## Sc2Co in I4/mcm
DFT-r2SCAN results
energy of formation: -0.13 eV per atom
measured: formation enthalpy -0.2767 eV/atom (powder, direct synthesis calorimetry)

## CsInO2 in Pbca
DFT-r2SCAN results
energy of formation: -1.68 eV per atom

## ZnMoSeO6 in P2_12_12
r²SCAN+rVV10 results
energy of formation: -1.57 eV per atom

## Ca3La7Ce3N13 in Cm
DFT-r2SCAN results
energy of formation: -1.50 eV per atom

## CuCoO2 in P63/mmc
r²SCAN+U results
energy of formation: -1.06 eV per atom

## MgHgSi2As4 in I-4
DFT-HSE06 results
energy of formation: -0.23 eV per atom

## 4H-Si
DFT-r2SCAN results
energy of formation: 0.00 eV per atom

## TbFe6Sn4 in R-3m
DFT-r2SCAN results
energy of formation: -0.03 eV per atom

## KBaPbTaO6 in F-43m
DFT-HSE06 results
energy of formation: -2.22 eV per atom

## CsMoBr4 in P2/m
DFT-r2SCAN results
energy of formation: -1.25 eV per atom

## CsInTe2 in C2/c
r²SCAN+rVV10 results
energy of formation: -0.92 eV per atom

## Sr3MgO in Pm-3m
r²SCAN+rVV10 results
energy of formation: -1.18 eV per atom

## BaCu2S4 in P4_2/mnm
DFT-r2SCAN results
energy of formation: -0.70 eV per atom

## Sc2In8O11 in I4/m
DFT-r2SCAN results
energy of formation: -2.04 eV per atom

## LiSr6Al6SbO18 in R-3
DFT-r2SCAN results
energy of formation: -3.04 eV per atom

## AgZn2O(BO3) in Pbca
DFT-HSE06 results
energy of formation: -1.53 eV per atom

## ThSn6Ru4Te6 in R-3
DFT-PBEsol results
energy of formation: -0.38 eV per atom

## Fe2Pt3Sn in Cmmm
DFT-r2SCAN results
energy of formation: -0.33 eV per atom

## Sc3Au3Sb4 in I-43d
DFT-r2SCAN results
energy of formation: -0.68 eV per atom

## Sc3SeS3 in Cc
DFT-r2SCAN results
energy of formation: -2.15 eV per atom

## Mg3Ti4N7 in R3
DFT-r2SCAN results
energy of formation: -1.61 eV per atom

## LaYTe4S2 in Amm2
r²SCAN+rVV10 results
energy of formation: -1.38 eV per atom

## MAX-phase Ti2GaN
DFT-PBEsol results
energy of formation: -1.34 eV per atom

## Cd3Sn in Pm-3m
r²SCAN+rVV10 results
energy of formation: 0.08 eV per atom

## VMnFe5Co in C2/m
DFT-r2SCAN results
energy of formation: -0.08 eV per atom

## Cs3Bi2NbV2O12 in C2/c
DFT-r2SCAN results
energy of formation: -2.27 eV per atom

## Rh2Ir in P63/mmc
DFT-r2SCAN results
energy of formation: 0.01 eV per atom

## CuTaS2 in R3m
DFT-r2SCAN results
energy of formation: -0.83 eV per atom

## YReCo in Imma
DFT-r2SCAN results
energy of formation: -0.10 eV per atom

## HgAsP in P4_12_12
DFT-r2SCAN results
energy of formation: 0.03 eV per atom

## ordered Hg0.5Cd0.5Te in I-42d
DFT-r2SCAN results
energy of formation: -0.38 eV per atom

## TlInSe2 in R3m
HSE06+D3 results
energy of formation: -0.61 eV per atom